DFT-HSE06 gives CuW₄ (I4/m) a computed Eg of 0.00 eV.

vdW-DF3-opt2 gives Ir₅Pt₃ (P4/mmm) a density of states within about 0.2 eV of the Fermi energy of 1.308 states/eV per atom.

DFT-HSE06 gives GeSbZr (P4/nmm) a density of states within about 0.4 eV of the Fermi energy of 0.275 states/eV per atom and an ω_max(Γ) of the simulation cell of 217.4 cm-1.

PET-OMat-S (machine-learned potential) gives MgRh₄TiZn₂ (P4/mmm) a second-order elastic constant C44 of 87.84 GPa, a Poisson's ratio from the Hill-averaged bulk and shear moduli of 0.303, a longitudinal sound speed in the polycrystalline material of 5.360 km s⁻¹, a S-wave velocity of the polycrystalline material of 2.848 km s⁻¹ and an elastic Debye temperature θD of 390.5 K.

OFR2 predicts that In₅P₄Sb (Imm2) has a cell volume per atom of 27.1 Å³ per atom.

DFT-r2SCAN predicts that beta-beryllium oxide (at 10 GPa) has a lowest zone-center optical phonon frequency (negative if imaginary) of 173.9 cm-1, an average lattice thermal conductivity at 300 K of 261.2 W m⁻¹ K⁻¹, an in-plane (⊥ c) lattice thermal conductivity at 300 K of 207.9 W m⁻¹ K⁻¹, a c-axis phonon thermal conductivity κph at T = 300 K of 367.7 W m⁻¹ K⁻¹ and a mean phonon thermal conductivity κph at 300 K, excluding phonon-isotope scattering of 264.0 W m⁻¹ K⁻¹. In experiments on BeO (P63mc) at ambient pressure, the thermal conductivity is 270 W/(m K) (ceramic, 298 to 573 K) and the thermal conductivity is 370 W/(m K) (300 K). In experiments on BeO (bromellite, P63mc) at ambient pressure, the thermal conductivity is 370 W/(m K) (in the basal plane).

DFT-PBEsol predicts that AlGa₄N₆Y (P3m1) has a lowest zone-center optical phonon frequency (negative if imaginary) of 34.42 cm-1, a ⟨ε∞⟩ of 6.253, an orientationally averaged refractive index in the long-wavelength limit of 2.501 and a refractive index difference ne − no of -0.076.

N12 predicts that AsAu₂Ga₂P₂Sb (P2) has a formation energy from the elements of -0.01 eV/atom.

DFT-r2SCAN gives Cd₅S₄Se (R3m) (at 8 GPa) a lowest zone-center optical phonon frequency (negative if imaginary) of 10.47 cm-1.

DFT-r2SCAN gives BaSrAl2Ga2O8 (P-3) a cell volume per atom of 14.1 Å³ per atom.

RPA@r2SCAN gives N₂NbZr (P4/mmm) (remark: doubtful: the cell and its end members may not have kept one structure) an E_mix (ref. ZrN and NbN, both Fm3̄m) of 9.329 meV atom⁻¹.

DFT-r2SCAN gives Ge3Si3C2 (Pmm2) (at 4.5 GPa) a lowest zone-center optical phonon frequency (negative if imaginary) of 91.49 cm-1.

DFT (LDA) gives GaV (Cmcm) (+1.5% biaxial strain in the (001) plane) a density of states within about 0.2 eV of the Fermi energy of 0.632 states/eV per atom, an average electron speed at the Fermi level of 2.667 10⁵ m/s, a ΔE vs. the undeformed cell of 4.292 meV atom⁻¹ and a mean in-plane stress (negative in compression) of 3.017 GPa.

DFT-PBEsol predicts that VMoPt4 (Pmmm) has a compression modulus of 292 GPa.

DFT-HSE06 gives PS₄Sc₄ (I4/m) a formation energy from the elements of -1.99 eV/atom.

DFT-PBEsol gives Mn₂Si₂Y (I4/mmm) a density of 5.601 g cm⁻³, an average distance from each atom to its closest neighbor of 2.464 Å, a cell parameter a of 3.844 Å, a c-axis lattice parameter of 10.23 Å and an avg. NN distance at the Y site (16 neighbors) of 3.092 Å. In the lab, Mn2Si2Y (I4/mmm) shows a density of 5.18 g/cm³ (ThCr2Si2 type, powder, 293 K, from lattice constants, neutron diffraction) and a = 3.939, c = 10.501 Å (80 K, neutron powder diffraction).

vdW-DF2 gives Ca3BiBrCl2 (P4/mmm) a second-order elastic constant C13 of 11.06 GPa, a second-order elastic constant C33 of 74.34 GPa, a second-order elastic constant C44 of 14.37 GPa, a Poisson's ratio from the Hill-averaged bulk and shear moduli of 0.242, a longitudinal sound speed in the polycrystalline material of 4.099 km s⁻¹ and a S-wave velocity of the polycrystalline material of 2.393 km s⁻¹.

optB86b-vdW gives strontium hexafluorozirconate (SrZrF₆) (Cmme) a computed minimum direct band gap of 6.540 eV.

DFT-HSE06 predicts that OSSb (I4/mmm) (+1% uniaxial strain along [110]) (remark: doubtful) has a computed minimum direct band gap of 1.238 eV.

PET-MAD-S 1.6 (machine-learned potential) gives HgRb₂Se (Fm3̄m) a compression modulus of 15 GPa.

PET-OMat-S (machine-learned potential) gives CdO₆PtSn₂ (Cmmm) (at 6 GPa) a cell volume per atom of 12.7 Å³ per atom.

DFT-HSE06 gives MoSe₂TaTe₂ (P3m1) a computed Eg of 0.00 eV.

DFT-PBEsol predicts that La2CuNi2 (Immm) has a lowest zone-center optical phonon frequency (negative if imaginary) of 84.24 cm-1, a λe-ph of 0.796 and an electronic mean free path ℓ at 300 K of 2.256 nm.

OFR2 gives TaWNb4 (Cmmm) a cell volume per atom of 17.3 Å³ per atom.